{"compound": "Al3 Ni1 Pt2", "space_group": "P-4m2", "method": "HSE", "computed band gap [eV]": 0.00}
{"compound": "fluorite CaF2", "system": "(110) in-plane biaxial strain of +3%, no out-of-plane cell relaxation", "measured": "unstrained CaF2 (Fm-3m): band gap = 11.92 eV", "method": "AM05", "computed band gap [eV]": 6.96}
{"compound": "Ge5 Se12 Sn1", "space_group": "C2", "system": "+2% uniaxial strain parallel to [100]", "method": "WC", "computed band gap [eV]": 1.36}
{"compound": "Mg2CdI6", "space_group": "C2/m", "system": "at 4 GPa", "method": "HSE06+D3", "computed band gap [eV]": 3.14}
{"compound": "cubic PdSe2", "measured": "PdSe2 (Pbca): band gap = 0.4 eV (thermal gap)", "method": "HSE06+D3(BJ)", "computed band gap [eV]": 0.00}
{"compound": "Ca2SnO4", "space_group": "I4/mmm", "measured": "Ca2SnO4 (Pbam): band gap = 5.05 eV", "method": "HSE", "computed band gap [eV]": 4.60}
{"compound": "Ga1 O4 Os1", "space_group": "P21/c", "method": "HSE", "computed band gap [eV]": 0.00}
{"compound": "Cd1 Cu2 Se2 Si1 Te2", "space_group": "Fmm2", "system": "(100) in-plane biaxial strain of -2.25%, no out-of-plane cell relaxation", "method": "r2SCAN50", "computed band gap [eV]": 3.58}
{"compound": "Ga2 In1 Se4", "space_group": "P-42m", "system": "(100)-plane biaxial strain: -1.2%", "method": "r²SCAN", "computed band gap [eV]": 0.00}
{"compound": "O2 Sn1", "space_group": "I4/m", "system": "[100]–[001] shear strain: +1.12%", "measured": "unstrained O2 Sn1 (rutile, P42/mnm): band gap = 3.7 eV", "method": "GW (G0W0 from r2SCAN)", "computed band gap [eV]": 3.85}
{"compound": "Ag8 Cu1", "space_group": "P-3m1", "method": "LDA", "computed band gap [eV]": 0.00}
{"compound": "ordered Cd0.8Zn0.2Se", "space_group": "I-4", "method": "LDA", "computed band gap [eV]": 0.37}
{"compound": "F1 S1 Sc1", "space_group": "P63/mmc", "method": "HSE", "computed band gap [eV]": 2.56}
{"compound": "beta-InSe", "space_group": "P63/mmc", "system": "[11-20]–[1-100] shear strain: +3.38%", "measured": "unstrained InSe (P63/mmc): band gap = 1.34 eV (12 K, photoluminescence)", "method": "HSE06+D3", "computed band gap [eV]": 1.26}
{"compound": "Ag3 As1 S4", "space_group": "Pmn21", "system": "(100)-plane biaxial strain: +2%", "method": "M06-2X", "computed band gap [eV]": 4.39}
{"compound": "Ru1 Se2", "space_group": "Pa-3", "measured": "optical gap = 1.0 eV (298 K)", "method": "HSE", "computed band gap [eV]": 1.27}